{"compound": "ordered Ga0.5Al2.5N2As", "space_group": "P3m1", "method": "PBEsol", "DOS within ~0.4 eV of E_F [states/eV per atom]": 0.130}
{"compound": "GeSc2Te4", "system": "nanosheet, uniaxial strain ε_xx = +1.6%, x ∥ shortest lattice vector", "method": "WC", "ionization potential (IP) [eV]": 5.36}
{"compound": "Ta2Si", "space_group": "I4/mcm", "system": "biaxially strained by +2% in the (100) plane", "method": "r²SCAN", "remark": "without LO-TO splitting", "highest phonon wavenumber at q = 0 (without LO–TO splitting) [cm⁻¹]": 414}
{"compound": "SnGe2Te3", "space_group": "Cm", "method": "PBEsol", "average volume per atom [Å³/atom]": 28.8}
{"compound": "NbPbSr2O6", "space_group": "P4mm", "method": "PBE", "heat of formation [eV/atom]": -2.28}
{"compound": "forsterite (Mg2SiO4)", "space_group": "Pnma", "method": "PBEsol", "wavenumber of the lowest-lying optical phonon at the Brillouin zone centre (negative if imaginary) [cm⁻¹]": 98.87, "direction-averaged optical dielectric constant": 2.870, "orientationally averaged refractive index in the long-wavelength limit": 1.694, "observed": "refractive index 1.66 (forsterite, at 589 nm)"}
{"compound": "FeLiCs2F6", "space_group": "P-3m1", "system": "at the lattice parameters of Rb2LiFeF6", "method": "HSEsol", "highest spin moment of any atom [μ_B]": 4.305}
{"compound": "NiRhCo2P2", "space_group": "P-62m", "system": "uniaxial [0001] strain of +2%", "method": "MACE-MPA-0 (machine-learned potential)", "strain energy [meV atom⁻¹]": 1.913, "applied uniaxial stress (σ > 0 for tension) [GPa]": 2.778}
{"compound": "NiAs-type PtSb", "system": "biaxially strained by -1% in the (0001) plane", "method": "PBE", "average volume per atom [Å³/atom]": 21.2, "observed": "unstrained PtSb (P63/mmc): volume 20.20 Å³/atom (diffraction)"}
{"compound": "C5HfN8", "space_group": "I-4", "method": "PET-OMat-S (machine-learned potential)", "heat of formation [eV/atom]": 0.23}
{"compound": "Al4Cu3Co", "space_group": "P3m1", "method": "LAK", "net spin moment [μ_B/atom]": 0.21}
{"compound": "HfSi2N4", "space_group": "Cc", "method": "PBE", "heat of formation [eV/atom]": -1.05}
{"compound": "MgBe2N2", "space_group": "P-3m1", "method": "LDA", "remark": "without LO-TO splitting", "highest phonon wavenumber at q = 0 (without LO–TO splitting) [cm⁻¹]": 810}
{"compound": "ZnTe", "space_group": "P63mc", "method": "PBEsol", "remark": "without LO-TO splitting", "highest phonon wavenumber at q = 0 (without LO–TO splitting) [cm⁻¹]": 196, "observed": "ZnTe (zinc blende, F-43m): highest zone-centre phonon 177 cm⁻¹ (single crystal, 300 K, off-resonance Raman)"}
{"compound": "Cr3HfN4", "space_group": "Pm-3m", "method": "PBEsol", "remark": "not the ground state; without LO-TO splitting", "highest phonon wavenumber at q = 0 (without LO–TO splitting) [cm⁻¹]": 629}
{"compound": "WMo2N3", "space_group": "P-3m1", "system": "-1% uniaxial strain along [1-100]", "method": "MACE-MPA-0 (machine-learned potential)", "average volume per atom [Å³/atom]": 9.9}
{"compound": "ordered In0.75Al0.25As", "space_group": "Amm2", "method": "PBE", "mass density [g/cm³]": 4.976, "avg. NN distance r_NN [Å]": 2.581, "lattice parameter a [Å]": 4.291, "b-axis lattice constant [Å]": 8.592, "unit-cell parameter c [Å]": 12.15, "average distance from the As site to its 4 nearest neighbors [Å]": 2.631}
{"compound": "YAgTe2", "space_group": "P-421m", "system": "-1% uniaxial strain along [110]", "method": "PBE0@PBE", "calculated energy gap [eV]": 2.25}
{"compound": "L12 Pt3Zn", "space_group": "Pm-3m", "method": "LAK", "average volume per atom [Å³/atom]": 15.4, "observed": "volume 14.75 Å³/atom (diffraction)"}
{"compound": "anatase HfO2", "method": "PBEsol", "average volume per atom [Å³/atom]": 13.8, "observed": "HfO2 (P21/c): volume 11.53 Å³/atom (diffraction)"}
{"compound": "ZnMg2Se2Te", "space_group": "Immm", "method": "PET-OMat-S (machine-learned potential)", "G_VRH [GPa]": 32.62, "VRH Young's modulus [GPa]": 81.78}
{"compound": "WCoSr2S6", "space_group": "Fm-3m", "method": "LDA", "net spin moment [μ_B/atom]": 0.13}
{"compound": "Hg4SiS6", "space_group": "Cc", "method": "PW91", "remark": "doubtful: it includes the strain energy of another functional's geometry", "heat of formation [eV/atom]": -0.26}
{"compound": "NaF2H", "space_group": "R-3m", "method": "PBE", "average volume per atom [Å³/atom]": 12.6, "observed": "volume 11.98 Å³/atom (diffraction)"}
{"compound": "ordered In0.5Ga0.5Se0.5Te0.5", "space_group": "Ima2", "system": "biaxially strained by -1.2% in the (001) plane", "method": "r²SCAN", "lattice parameter a [Å]": 6.862, "b-axis lattice constant [Å]": 7.896, "unit-cell parameter c [Å]": 8.516, "mass density [g/cm³]": 5.630, "avg. NN distance r_NN [Å]": 2.814, "smallest first-neighbour distance of tellurium [Å]": 2.826}
{"compound": "TiSiO4", "space_group": "F222", "method": "WC", "remark": "doubtful: it includes the strain energy of another functional's geometry", "heat of formation [eV/atom]": -2.87}
{"compound": "AuCu3-type Sn3La", "system": "uniaxial [001] strain of +1.5%", "method": "PBEsol", "average volume per atom [Å³/atom]": 26.6, "observed": "unstrained Sn3La (Pm-3m): volume 27.17 Å³/atom (diffraction)"}
{"compound": "NiMnSe2", "space_group": "R-3m", "method": "PBEsol", "remark": "doubtful", "net spin moment [μ_B/atom]": 0.77}
{"compound": "simple cubic Ge", "method": "revPBE", "remark": "doubtful", "DOS within ~0.2 eV of E_F [states/eV per atom]": 0.496, "mean Fermi velocity ⟨v_F⟩ [10⁵ m/s]": 13.81}
{"compound": "B2 RuSi", "method": "LDA", "calculated energy gap [eV]": 0.00, "observed": "RuSi (P213): band gap 0.31 eV (activated resistivity)"}
{"compound": "Mo6LuS8", "space_group": "R-3", "system": "biaxially strained by -1.2% in the (0001) plane", "method": "LDA", "strain energy [meV atom⁻¹]": 2.604, "average in-plane stress (tensile positive) [GPa]": -1.981}
{"compound": "D022 Al3Ta", "method": "SCAN", "DOS within ~0.2 eV of E_F [states/eV per atom]": 0.126}